Computed values

[hybrid DFT (HSE06)] Na2SiSeO6 (R3), +0.75% biaxial strain in the (11-20) plane: average volume per atom = 10.7 Å^3/atom
[DFT (r2SCAN)] monoclinic double perovskite Sr2CrSbO6 (C2/m): E_form = -2.57 eV per atom
[hybrid DFT (HSE06)] ordered Zr0.75Ti0.25Se2 (Cm): E_form = -1.38 eV per atom
[r²SCAN+D3(BJ)-ATM] Rb2HOCl (P21/m) (remark: doubtful): hole eff. mass (directional harmonic avg.) = 9.089 m0
[MACE-MPA-0 (machine-learned potential)] RbPtO6I (P312): average volume per atom = 17.2 Å^3/atom
[rVV10] orthorhombic SiS2 (remark: without LO-TO splitting): ω_max(Γ) = 589 cm⁻¹ [lab value: highest zone-centre phonon 630 cm⁻¹ (bulk chain structure of edge-sharing tetrahedra, Raman)]
[DFT-PBEsol] Na5Li3O4 (P-43m): E_form = -1.35 eV per atom
[PET-OMAD-S (machine-learned potential)] rock-salt LiBr: bulk modulus K = 30 GPa [lab value: bulk modulus 23.8 GPa (NaCl structure, 298 K, adiabatic)]
[DFT-PBEsol] InGa3AsSb3 (P3m1): E_form = -0.10 eV per atom
[DFT-PBEsol] Rb2ZrClI3Br2 (Cm) (remark: without LO-TO splitting): ω_max(Γ) = 298 cm⁻¹
[SevenNet-l3i5 (machine-learned potential)] Rh3AgGa2 (P2/m): E_form = -0.41 eV per atom
[hybrid DFT (HSE06)] V8MoWAl2 (I4/mmm): theoretical bandgap = 0.00 eV
[PBEsol+SOC] Gd3ScO (Pm-3m), -1.2% biaxial strain in the (001) plane (remark: not the ground state): net magnetic moment μ = 4.28 μB per atom
[PET-OMAD-S (machine-learned potential)] SrLaN4 (C2): bulk modulus K = 79 GPa
[HSE06+D3] CaAgTeCl (R-3m): average volume per atom = 26.3 Å^3/atom
[SevenNet-l3i5 (machine-learned potential)] TiTaCu (P4/nmm), at 9 GPa: frequency of the lowest Γ-point optical mode (negative values denote imaginary frequencies) = 84.96 cm⁻¹
[DFT (LDA)] Ti2PdAu (Fm-3m), on the lattice of Sc2PdAu: electronic DOS in a window of about ±0.2 eV centered on the Fermi energy = 1.925 states/eV per atom, mean Fermi speed = 2.312 10⁵ m/s, largest on-site spin moment = 0.000 μ_B
[BEEF-vdW] Sc3CuIn3Si2 (P-62m): electronic DOS in a window of about ±0.2 eV centered on the Fermi energy = 0.599 states/eV per atom
[GFN1-xTB (tight binding)] ordered In0.4Al0.6P (I-4m2), at 2 GPa (remark: without LO-TO splitting): ω_max(Γ) = 401 cm⁻¹
[hybrid DFT (HSE06)] La2Rh2Ag (P2/m), +1.2% biaxial strain in the (001) plane: average volume per atom = 24.1 Å^3/atom
[DFT-PBEsol] Cd2Be2SSe3 (P3m1): average volume per atom = 21.4 Å^3/atom
[AFQMC] B1 BeO: atomization energy per atom = 5.668 eV per atom [lab value: BeO (P63mc): cohesive energy 1183.1 kJ/mol, or 6.131 eV per atom (298.15 K, enthalpy of atomisation at 298 K)]
[r²SCAN+SOC] Ca2Rh2Hg (Immm): average volume per atom = 21.4 Å^3/atom
[DFT (r2SCAN)] Sb3As (R-3m) (remark: doubtful): unit-cell parameter c = 11.88 Å